Simulation summary

r²SCAN predicts that Sr2AlAsO6 (space group Fm-3m, #225) (+1% uniaxial strain along [111]) has an energy relative to the unstrained cell of 1.303 meV/atom and a uniaxial stress, positive in tension of 3.868 GPa. LDA predicts that zirconium nickel silicide (ZrNiSi2) (space group P4mm, #99) has a volume of 14.4 Å³ per atom. HSE predicts that ilmenite nickel(II) titanate (+3% uniaxial strain along [1-100]) (remark: not the ground state) has a volume of 10.1 Å³ per atom. Measurements on unstrained NiTiO3 (R-3) find a volume of 10.08 Å³/atom (diffraction). PET-OMat-S (machine-learned potential) gives the Pt-Sn compound Pt5Sn (space group P-62m, #189) a shear modulus (Hill average) of 31.72 GPa, a Young's modulus (Hill average) of 90.40 GPa, an elastic constant C11 of 246.8 GPa, an elastic constant C12 of 200.2 GPa, an elastic constant C13 of 158.8 GPa and an elastic constant C33 of 276.1 GPa. LDA predicts that B19 CdAu (space group Pmma, #51) has a density of states within about 0.2 eV of the Fermi level of 0.296 states/eV per atom and a mean Fermi velocity of 12.24 10⁵ m/s. SCAN predicts that the Re-Fe compound ReFe4 (space group I4/mmm, #139) has a magnetic moment of 1.94 μB per atom. TPSS gives the Ag-Sc-Zr compound AgSc4Zr (space group P4/mmm, #123) (remark: doubtful: it includes the strain energy of another functional's geometry) a formation energy of -0.05 eV per atom. r²SCAN predicts that the Ba-Ca-Sr-Mg compound Ba5CaSr3Mg3 (space group Cmm2, #35) has a density of 2.959 g/cm³, a mean distance to the nearest neighbour of 3.804 Å, a lattice constant a of 6.169 Å, a lattice constant b of 18.53 Å, a lattice constant c of 10.43 Å and a mean distance from Ba to its 13 nearest neighbours of 4.174 Å. r2SCAN+rVV10 predicts that iron cobalt sulfide (FeCoS2) (space group P-4m2, #115) (on the lattice of MnCoS2) has a density of states within about 0.2 eV of the Fermi level of 0.392 states/eV per atom and a mean Fermi velocity of 4.061 10⁵ m/s. r²SCAN predicts that silver aluminium selenide (AgAlSe2) (space group P3m1, #156) has a lowest optical phonon at the zone centre (negative if imaginary) of 42.12 cm⁻¹. HSE predicts that Zr2TiPt3GeSi2 (space group Imm2, #44) has a calculated smallest direct gap of 1.882 eV. HLE17 predicts that TeSePtS6 (space group Cm, #8) has an electron effective mass of 0.84 electron masses. GGA-PBEsol predicts that yttrium gallium nitride (Y2GaN3) (space group Immm, #71) has a highest zone-centre vibration of the computed cell of 601.5 cm⁻¹. PET-OMat-S (machine-learned potential) predicts that the Ba-Cu-Zn compound Ba4CuZn (space group P4/mmm, #123) has a lowest optical phonon at the zone centre (negative if imaginary) of 21.54 cm⁻¹. GGA-PBEsol gives Cs4AuI2Cl (space group P2/m) (remark: without LO-TO splitting) a highest zone-center phonon of 95 cm⁻¹. DD-RSH-CAM gives Sc2SiGeSe6 (space group R3) a calculated smallest direct gap of 2.331 eV. r²SCAN predicts that ordered GeS0.25Se0.75 (space group Pmmm, #47) has a formation energy of -0.13 eV per atom. PBEsol+DMFT gives manganese platinum germanide (Mn2PtGe) (space group P4/mmm, #123) (-3.6% uniaxial strain along [100], other dimensions held) a largest lasting moment of a d shell in the paramagnet of 3.393 μB and a largest instantaneous moment of a d shell of 3.582 μB. r²SCAN predicts that PdNiGe (space group P4/nmm) (+1.5% uniaxial strain along [110]) has a volume of 13.6 Å³ per atom. SevenNet-l3i5 (machine-learned potential) predicts that the Ba-Au-Zn-Sn compound BaAuZn2Sn (space group I4mm, #107) has a bulk modulus of 48 GPa. MACE-MPA-0 (machine-learned potential) predicts that yttrium silver oxide (YAgO2) (space group C2/m, #12) has a volume of 17.2 Å³ per atom. GGA-PBEsol gives Li2TlPO4 (space group I-42m, #121) (-1.5% uniaxial strain along [100], other dimensions held) an energy relative to the unstrained cell of 1.207 meV/atom and a uniaxial stress, positive in tension of -1.589 GPa. r²SCAN predicts that NaCuHgSnSe4 (space group I-4, #82) (+2.4% biaxial strain in the (110) plane) has an energy relative to the unstrained cell of 7.537 meV/atom and a mean in-plane stress, positive in tension of 1.813 GPa. HSE predicts that chalcopyrite zinc tin arsenide (-1.6% uniaxial strain along [001]) has a lowest optical phonon at the zone centre (negative if imaginary) of 65.68 cm⁻¹. PET-OMat-S (machine-learned potential) predicts that Pt2HfGe2 (space group I4/mmm) (remark: doubtful: it relaxed to a cell whose proportions differ from the given one's by over 8%) has a formation energy of -0.38 eV per atom. GGA-PBEsol gives Ti2AlSiGe (space group Imm2, #44) (on the lattice of Hf2AlSiGe) a lowest optical phonon at the zone centre (negative if imaginary) of 90.76 cm⁻¹. GGA-PBEsol predicts that strontium copper silicide (SrCuSi) (space group P-6m2, #187) (on the lattice of SrGaSi) has a density of states within about 0.2 eV of the Fermi level of 0.631 states/eV per atom, a mean Fermi velocity of 4.678 10⁵ m/s, a Drude plasma energy (mean over directions) of 4.683 eV, a Drude plasma energy (in the basal plane) of 5.532 eV, a Drude plasma energy (along c) of 2.143 eV and a resistivity times mean free path, ρλ (mean over directions) of 14.17 10⁻¹⁶ Ω m². r2SCAN+SOC gives the Ti-Ta-Zn compound Ti3TaZn2 (space group P-3m1, #164) a density of states within about 0.2 eV of the Fermi level of 1.184 states/eV per atom. r²SCAN gives ordered Cd0.75Zn0.25Te (space group P3m1, #156) a formation energy of -0.55 eV per atom. GGA-PBEsol predicts that zirconium gallium germanide (ZrGa2Ge) (space group P4/mmm, #123) has a volume of 17.1 Å³ per atom. vdW-DF3-opt1 predicts that hafnium digermanide (HfGe2) (space group Cmcm, #63) (-3% biaxial strain in the (010) plane) has a density of states within about 0.2 eV of the Fermi level of 0.297 states/eV per atom, an energy relative to the unstrained cell of 26.74 meV/atom and a mean in-plane stress, positive in tension of -8.258 GPa. HSE gives Sr2IrPtIn4 (space group Amm2) a density of states within about 0.2 eV of the Fermi level of 0.364 states/eV per atom.